Calculated properties

DFT-LDA predicts that WMoS$_{4}$ (P$\bar{6}$m2) has a cell volume per atom of 17.1 A^3/atom. revPBE predicts that Si$_{4}$CGe$_{3}$ (Amm2) (+0.5% uniaxial deformation along [010]) has a D(E) averaged from about 0.2 eV below to about 0.2 eV above E$_{F}$ of 0.114 states/eV per atom. r²SCAN gives Ba$_{3}$ZrHf$_{2}$O$_{9}$ (P4/mmm) a cell volume per atom of 14.7 A^3/atom. rev-vdW-DF2 predicts that 1T-HfSe2 (P-3m1) (-1% uniaxial strain along [11-20]) has an energy relative to the unstrained structure of 0.943 meV atom⁻¹ and a uniaxial stress (+ tensile, − compressive) of -1.224 GPa. PBEsol+SOC predicts that rock-salt InN (remark: doubtful) has a total DOS at the Fermi energy of 0.007 states/eV per atom. DFT-LDA gives TiMo3N2 (Imm2) (+1% biaxial strain in the (001) plane) a cell volume per atom of 11.7 A^3/atom. optB88-vdW predicts that Li3NbS4 (P-43m) (+2.25% biaxial strain in the (001) plane, other dimensions held) (remark: doubtful) has a m$_{h}$* (harmonic average over directions) of 2.068 m0. PET-OMat-S+D3(BJ) (machine-learned potential) predicts that GeSi$_{2}$O$_{6}$ (C222) (+1.2% equibiaxial strain in (100)) has an energy relative to the unstrained structure of 2.194 meV atom⁻¹ and an average of the two in-plane principal stresses (tension taken as positive) of 2.006 GPa. PBE+D3(BJ) predicts that Cd$_{3}$Pb$_{3}$Se$_{2}$Te$_{4}$ (P3m1) (remark: doubtful) has a m$_{h}$* (harmonic average over directions) of 0.363 m0. GGA-PBEsol gives zinc-blende AlP (F-43m) a G$_{VRH}$ of 46.02 GPa, a Young's modulus (Voigt–Reuss–Hill average) of 117.3 GPa, an elastic stiffness coefficient c$_{11}$ of 127.9 GPa, an elastic stiffness coefficient c$_{12}$ of 66.07 GPa and an elastic stiffness coefficient c$_{44}$ of 60.06 GPa. Experimentally, LaB6 (Pm-3m) at ambient pressure has a volume of 10.26 Å³/atom (diffraction). GGA-PBEsol predicts that LaB$_{6}$ (Pm$\bar{3}$m) (P = 6 GPa) has a cell volume per atom of 9.8 A^3/atom. GW (G0W0 from PBEsol) gives HfGeSi2O8 (Cmm2) a theoretical bandgap energy of 4.93 eV. GGA-PBEsol predicts that hcp Al has a D(E) averaged from about 0.2 eV below to about 0.2 eV above E$_{F}$ of 0.410 states/eV per atom and a mean Fermi speed of 15.03 10⁵ m/s. MACE-MPA-0 (machine-learned potential) gives FeMn$_{2}$Ni (P4/mmm) (same cell size and shape as FePt$_{2}$Ni) a G$_{VRH}$ of 37.52 GPa, a Young's modulus (Voigt–Reuss–Hill average) of 92.06 GPa, an elastic stiffness coefficient c$_{11}$ of 90.24 GPa, an elastic stiffness coefficient c$_{12}$ of 26.34 GPa, an elastic stiffness coefficient c$_{13}$ of 51.29 GPa and an elastic stiffness coefficient c$_{33}$ of 67.35 GPa. GGA-PBEsol gives MgMnC2O6 (R-3) an enthalpy of formation of -1.79 eV atom⁻¹. DFT-LDA gives Co$_{4}$Ni$_{3}$Cu (Pmmm) (ε = +3% along [010], all other strain components zero) a D(E) averaged from about 0.2 eV below to about 0.2 eV above E$_{F}$ of 1.204 states/eV per atom, a spin polarisation in the vicinity of the Fermi level of -72.18 %, a highest spin moment of any atom of 1.668 μB, an energy relative to the unstrained structure of 9.241 meV atom⁻¹ and a uniaxial stress (+ tensile, − compressive) of 9.680 GPa. GGA-PBEsol predicts that CoPdSn$_{4}$ (P4/mmm) has an enthalpy of formation of -0.28 eV atom⁻¹. r²SCAN gives Fe$_{3}$Co$_{3}$Zn$_{2}$C$_{2}$ (P4mm) a total magnetic moment per atom of 0.98 μB per atom. GGA-PBEsol gives As2S2Te (I41md) (remark: doubtful) a cell volume per atom of 27.1 A^3/atom. GW (G0W0 from PBE) gives GaAl$_{2}$As$_{3}$ (P3m1) (ε = +1.6% along [1$\bar{1}$00], all other strain components zero) a theoretical minimum vertical band gap of 1.769 eV. MACE-MPA-0 (machine-learned potential) predicts that Ce2CoO4 (I4/mmm) has a G$_{VRH}$ of 47.21 GPa, a Young's modulus (Voigt–Reuss–Hill average) of 127.0 GPa, an elastic stiffness coefficient c$_{11}$ of 215.3 GPa, an elastic stiffness coefficient c$_{12}$ of 51.62 GPa, an elastic stiffness coefficient c$_{13}$ of 111.0 GPa and an elastic stiffness coefficient c$_{33}$ of 296.0 GPa. DFT-LDA gives orthorhombic NiGe (+1% equibiaxial strain in (001)) a D(E) averaged from about 0.2 eV below to about 0.2 eV above E$_{F}$ of 0.294 states/eV per atom. GGA-PBE predicts that NbMg (Pm-3m) has a cell volume per atom of 18.9 A^3/atom. r²SCAN gives Zr3Ti2N5 (C2/m) a shortest center-to-vertex distance in the N coordination polyhedron of 2.145 Å and a first-shell N bond distance (max.) of 2.355 Å. DFT-LDA predicts that perovskite CsCdF3 has a cell volume per atom of 17.0 A^3/atom. PBE+D3(BJ) gives W$_{3}$MoS$_{8}$ (Pmm2) (ε$_{biax}$ = +1.6% in the (010) plane, all other strains zero) (remark: doubtful) an electron effective mass of 0.56 m0. rigid-ion Morse (force field) predicts that Al2GeSiO7 (Cm) (-0.75% biaxial strain in the (001) plane) has an energy relative to the unstrained structure of 1.308 meV atom⁻¹ and an average of the two in-plane principal stresses (tension taken as positive) of -2.756 GPa. GGA-PBEsol gives Mg$_{2}$Zn$_{3}$O$_{5}$ (Imm2) a first-shell Mg bond distance (max.) of 1.971 Å. DFT-LDA gives Ag$_{6}$InSn (P4/mmm) (+1.5% equibiaxial strain in (001)) (remark: doubtful) a D(E) averaged from about 0.2 eV below to about 0.2 eV above E$_{F}$ of 0.305 states/eV per atom and an energy relative to the unstrained structure of 0.907 meV atom⁻¹. Experiment gives unstrained TiO2 (rutile, P42/mnm) a smallest direct gap of 3.2 eV. GGA-PBEsol gives rutile (TiO$_{2}$) (+1% equibiaxial strain in (001)) a theoretical minimum vertical band gap of 1.888 eV. HSE06@PBE predicts that In2Al4PAs5 (Cm) has a theoretical bandgap energy of 2.01 eV. MACE-MPA-0 (machine-learned potential) predicts that TaNbV$_{2}$O$_{10}$ (Pm) (remark: without LO-TO splitting) has an ω$_{max}$(Γ) of 914 cm⁻¹.